Computed values

At the r²SCANh level, Al₂SbP (space group No. 122) shows a mean atomic volume of 24.4 A^3/atom.
According to DFT-r2SCAN, V3Al2B2 (space group Cmmm) has a mean atomic volume of 11.5 A^3/atom.
At the r²SCAN+rVV10 level, LaBi₃Te₆ (space group No. 11) shows a mean atomic volume of 35.8 A^3/atom.
At the r²SCAN+rVV10 level, In₃AsSe₂S (space group No. 31) shows a mean atomic volume of 28.4 A^3/atom.
According to DFT-r2SCAN, Fe8Al (space group I4/mmm) has a mean atomic volume of 11.9 A^3/atom.
At the DFT-r2SCAN level, Nb₆RhPd (space group No. 200) shows a mean atomic volume of 17.2 A^3/atom.
According to DFT-r2SCAN, LiYSn (space group No. 189) has a mean atomic volume of 23.8 A^3/atom.
At the r²SCAN+rVV10 level, Cu₂MgSiSe₂S₂ (space group No. 5) shows a mean atomic volume of 19.9 A^3/atom.
According to HSE06+D3, tetragonal BiOCl has a mean atomic volume of 18.0 A^3/atom. In experiments on it, the volume is 18.49 Å³/atom (293 K, diffraction).
At the r²SCAN+U level, NaCrO(AsO₄) (space group No. 15) shows a mean atomic volume of 11.4 A^3/atom.
At the DFT-r2SCAN level, YNi4Ge2 (space group P42/mnm) shows a mean atomic volume of 13.9 A^3/atom.
According to DFT-r2SCAN, Heusler Pd2ZrAl (space group Fm-3m) has a mean atomic volume of 16.6 A^3/atom.
At the r²SCANh level, alpha-PbO2-type SnO₂ shows a mean atomic volume of 11.7 A^3/atom. Experimentally, SnO2 (P42/mnm) has a volume of 11.92 Å³/atom (diffraction).
At the r²SCAN+U level, ZnMnTeO₆ (space group No. 102) shows a mean atomic volume of 10.4 A^3/atom.
At the DFT-r2SCAN level, V₆MoMn (space group No. 166) shows a mean atomic volume of 13.4 A^3/atom.
At the r²SCAN+U level, LiCrTiO₄ (space group No. 95) shows a mean atomic volume of 10.3 A^3/atom.
According to r²SCANh, MgSiAsP (space group I212121) has a mean atomic volume of 22.0 A^3/atom.
According to DFT-HSE06, La₃Si₆N₁₁ (space group No. 100) has a mean atomic volume of 12.5 A^3/atom. As measured, it has a volume of 12.59 Å³/atom (293 K, diffraction).
At the DFT-r2SCAN level, LaZnAl (space group No. 186) shows a mean atomic volume of 23.9 A^3/atom.
According to r²SCAN+rVV10, CuSbTe₂ (space group No. 62) has a mean atomic volume of 28.6 A^3/atom.
At the r²SCAN+rVV10 level, ScIn2Se4 (space group R-3m) shows a mean atomic volume of 27.4 A^3/atom.
At the DFT-HSE06 level, KNaTeO₃ (space group No. 147) shows a mean atomic volume of 17.6 A^3/atom.
According to DFT-r2SCAN, Zr₂Co₂Pb (space group No. 65) has a mean atomic volume of 18.3 A^3/atom.
At the DFT-r2SCAN level, Fe₅Ir₃ (space group No. 123) shows a mean atomic volume of 13.2 A^3/atom.
According to DFT-r2SCAN, Ba₄Pb₃BiO₁₂ (space group No. 10) has a mean atomic volume of 16.0 A^3/atom.
At the HSE06+D3 level, CClF₃ (space group No. 36) shows a mean atomic volume of 17.6 A^3/atom.
According to DFT-r2SCAN, MgFeGaO₄ (space group No. 74) has a mean atomic volume of 10.6 A^3/atom.
At the r²SCAN+U level, BiCu₃Co₄O₁₂ (space group No. 204) shows a mean atomic volume of 9.1 A^3/atom.
According to DFT-r2SCAN, Pd₂SeS (space group No. 115) has a mean atomic volume of 20.3 A^3/atom.
At the DFT-r2SCAN level, Ti₄AgC₃ (space group No. 194) shows a mean atomic volume of 12.2 A^3/atom.
According to r²SCAN+rVV10, V₂O₃(SeO₄)₂ (space group No. 15) has a mean atomic volume of 12.6 A^3/atom.
According to DFT-r2SCAN, TiOSe (space group P213) has a mean atomic volume of 14.3 A^3/atom.